We ran HSE03 on BaNiPb2 (Cmcm) (+0.5% uniaxial strain along [100]) and found that its cell volume per atom is 28.3 A^3/atom.
We ran r2SCAN+rVV10 on IrTeBr (R3m) and found that its cell volume per atom is 25.9 A^3/atom.
When PbHg4Se2Te3 (I-4m2) is calculated with PET-OMat-S (machine-learned potential), the cell volume per atom is 36.5 A^3/atom.
We ran DFT (r2SCAN) on Ba2MgS2Br2 (I4/mmm) and found that its cell volume per atom is 29.4 A^3/atom.
When Nb2Fe3Co (R-3m) is calculated with DFT (PBEsol), the cell volume per atom is 12.5 A^3/atom.
We ran SevenNet-0 (machine-learned potential) on Ba2CuBr6 (I4/mmm) and found that its cell volume per atom is 30.3 A^3/atom.
We ran SG4 on Mo4CrSi3 (I4/mcm) and found that its cell volume per atom is 13.5 A^3/atom.
When ordered PtGeTe0.5Se0.5 (P2_1) (uniaxially strained by -2% along [010]) is calculated with hybrid DFT (HSE06), the cell volume per atom is 19.2 A^3/atom.
We ran rev-vdW-DF2 on CrO2Cl2 (P2_1) (1 GPa) and found that its cell volume per atom is 19.4 A^3/atom.
We ran DFT (PBEsol) on In4Al2NSb5 (Pm) and found that its cell volume per atom is 28.9 A^3/atom.
When LiBi2NbO6 (P2_1/c) is calculated with r2SCAN+D3(BJ), the cell volume per atom is 12.6 A^3/atom.
We ran PET-MAD-S 1.6 (machine-learned potential) on Y4AsN2Se (P2/m) and found that its cell volume per atom is 18.9 A^3/atom.
When BaSrPb (P4/nmm) is calculated with SCAN, the cell volume per atom is 43.5 A^3/atom.
When C26H16O2 (P21/c) is calculated with r2SCAN+D3(BJ)-ATM, the cell volume per atom is 9.7 A^3/atom. When C26H16O2 (P21/c) is measured, the volume is 10.26 Å³/atom (296 K, diffraction).
We ran EAM (force field) on Pd8Ag (I4/mmm) (biaxial ε_∥ = +1.2%, (001) plane) and found that its cell volume per atom is 15.0 A^3/atom.
We ran DFT (PBEsol) on TiZrCN (R3m) (uniaxially strained by -2.4% along [1-100]) and found that its cell volume per atom is 10.8 A^3/atom.
We ran DFT (PBEsol) on SrCuSeF (P4/nmm) and found that its cell volume per atom is 17.5 A^3/atom. Experimentally, it has a volume of 18.25 Å³/atom (diffraction).
We ran DFT (r2SCAN) on niobium monotelluride (P6_3/mmc) (biaxial ε_∥ = -1%, (11-20) plane) and found that its cell volume per atom is 23.3 A^3/atom.
When Co3C (R-3c) is calculated with PET-OMat-S (machine-learned potential), the cell volume per atom is 9.6 A^3/atom.
We ran SCAN on PdAuSn (F-43m) and found that its cell volume per atom is 20.4 A^3/atom.
When caesium hexafluorobromate (R-3m) is calculated with AM05, the cell volume per atom is 19.4 A^3/atom. In experiments on CsBrF6 (R-3), the volume is 17.48 Å³/atom (diffraction).
When Ru3CoNiGa5 (P4mm) (8 GPa) is calculated with MACE-MPA-0 (machine-learned potential), the cell volume per atom is 12.8 A^3/atom.
When RbPbBi (P6_3mc) is calculated with PET-MAD-S 1.6+D3(BJ) (machine-learned potential), the cell volume per atom is 41.2 A^3/atom.
We ran hybrid DFT (HSE06) on CoNiGe2 (P2_1/m) and found that its cell volume per atom is 12.6 A^3/atom.
When Cs2NaCoC6N6 (Fm-3m) (biaxial ε_∥ = +3.6%, (001) plane) is calculated with MACE-MPA-0 (machine-learned potential), the cell volume per atom is 22.1 A^3/atom.
We ran MS-B86bl on RuIr3 (Pm-3m) and found that its cell volume per atom is 13.8 A^3/atom.
We ran hybrid DFT (HSE06) on Li5HCl4 (I4/mmm) (uniaxially strained by +1% along [110]) and found that its cell volume per atom is 15.6 A^3/atom.
We ran DFT (PBEsol) on scandium monobismuthide (Pm-3m) and found that its cell volume per atom is 24.7 A^3/atom.
We ran DFT (r2SCAN) on CaAuGa3 (I4mm) and found that its cell volume per atom is 19.8 A^3/atom.
When V6CrRu (Cmmm) (at 5 GPa) is calculated with DFT (r2SCAN), the cell volume per atom is 12.7 A^3/atom.
We ran rev-vdW-DF2 on MgCd2SnO4 (Imm2) and found that its cell volume per atom is 16.6 A^3/atom.
We ran DFT (PBEsol) on Sr5Pt4 (C2/m) and found that its cell volume per atom is 28.2 A^3/atom.